Crystal & Space group & Case & Method & Remark & Magnetic moment per atom [μB/atom] & expt. \\
\hline
Cu2NiSnS4 & I-4 & -2.25% biaxial strain in the (001) plane, other dimensions held & PBE & - & 0.00 & - \\
Sr$_2$GeMnO$_6$ & P$\bar{3}$m1 & external pressure of 6 GPa & PBE+U & not the ground state & 0.30 & - \\
Cu$_4$Ni$_3$ & I4/mmm & external pressure of 8 GPa & r2SCAN & - & 0.15 & - \\
VGaS$_2$Se$_2$ & P$\bar{4}$m2 & -4.5% isotropic strain within the (001) plane & PBE+D3(BJ) & - & 0.16 & - \\
NiCoPd & P$\bar{6}$m2 & - & PBE & - & 0.97 & - \\
Co$_2$Pt$_2$Fe$_3$Mn & Pmmm & - & PBE & - & 1.87 & - \\
ScVZn2 & P4/mmm & +1.2% shear strain between [100] and [001] & PBEsol & - & 0.39 & - \\
VZnKF$_6$ & Imma & - & r2SCAN & - & 0.22 & - \\
Li4MoFe3P4 & Amm2 & -3% biaxial strain in the (100) plane, other dimensions held & LDA & - & 0.17 & - \\
MnCrNaO$_4$ & Pnma & - & r2SCAN & - & 0.86 & - \\
Ni$_3$Fe$_2$Mn & C2/m & -1% isotropic strain within the (100) plane & r2SCAN & - & 1.82 & - \\
Re$_2$Hg$_2$O$_7$ & Fd$\bar{3}$m & - & revPBE & - & 0.12 & - \\
Heusler Fe$_2$MnSi & - & +1% [111] uniaxial strain & PBE & - & 0.75 & unstrained Fe2MnSi (Fm-3m): saturation moment per atom = 0.525 μB (magnetization) \\
CoLi$_3$Na$_3$O$_4$ & P6$_3$mc & - & PBE+U & - & 0.27 & - \\
lacunar spinel GaV$_4$S$_8$ & F$\bar{4}$3m & - & PBE & - & 0.38 & saturation moment per atom = 0.062 μB \\
Ga$_7$Ni$_2$Ca$_3$ & R$\bar{3}$m & - & PBE & - & 0.00 & - \\
PtCoMn & I4mm & - & LDA & - & 0.00 & - \\
V$_2$CdMgO$_7$ & Ima2 & - & r2SCAN & - & 0.00 & - \\
tetragonal CoLa$_2$O$_4$ & I4/mmm & -1% [100] uniaxial strain & PBE & doubtful & 0.30 & - \\
AuPd$_6$Fe & P4/mmm & +0.5% isotropic strain within the (110) plane & PBEsol & - & 0.59 & - \\
Ni$_4$HCl & P2/m & - & PBE & - & 0.32 & - \\
FeB & Pnma & -2.4% uniaxial strain along [010] & PBEsol & - & 0.57 & unstrained FeB (beta-FeB type, Pnma): saturation moment per atom = 0.55 μB (4 K, magnetometry) \\
Mn$_2$CoFe & Fm$\bar{3}$m & - & PBE & - & 1.74 & - \\
BaMnO$_3$ (barium manganite) & R3m & +4.5% biaxial strain parallel to (0001), zero out-of-plane strain & optB88-vdW & - & 0.20 & - \\
Co & Fm-3m & at 10 GPa & PBE & - & 1.61 & Co (fcc, Fm-3m) at ambient pressure: saturation moment per atom = 1.75 μB \\
InGdN$_2$ & R$\bar{3}$m & +3% isotropic strain within the (0001) plane & WC & - & 1.75 & - \\
MnYNaO$_4$ & Pbcm & - & PBE+U & - & 0.43 & - \\
FePbGeTaO6 & F-43m & - & WC & - & 0.50 & - \\
tetragonal bilayer strontium ruthenate & - & - & AM05 & - & 0.25 & - \\
GdAlO$_3$ (gadolinium aluminate) & R$\bar{3}$c & ε = +3% along [1$\bar{1}$00], all other strain components zero & PBE & - & 1.40 & - \\
CrN (chromium nitride) & I4/mmm & +2.4% isotropic strain within the (001) plane & r2SCAN & - & 0.00 & - \\
RuSnBa$_2$O$_6$ & Fm$\bar{3}$m & - & r2SCAN & - & 0.21 & - \\